Simulation summary

monoclinic ordered PtSn0.5Ge0.5Se in P2_1, under biaxial strain of -4.5% in the (001) plane by HSE06 → calculated Eg^dir 1.482 eV, strain energy 77.06 meV/atom, average of the two in-plane principal stresses (tension taken as positive) -14.77 GPa
KNi2S2 in I4/mmm by r²SCAN → cell volume per atom 18 Å³/atom; vs measured: volume = 18.44 Å³/atom (diffraction)
tetragonal ordered Si0.5Sn0.5 in I-4, under biaxial strain of -1.6% in the (001) plane by GLLB-SC → me* 0.26 m_0
hexagonal Ni7Ag2 in P-62m by MACE-MPA-0 (machine-learned potential) → lowest ω_opt(Γ) (< 0 if imaginary) 36.48 cm^-1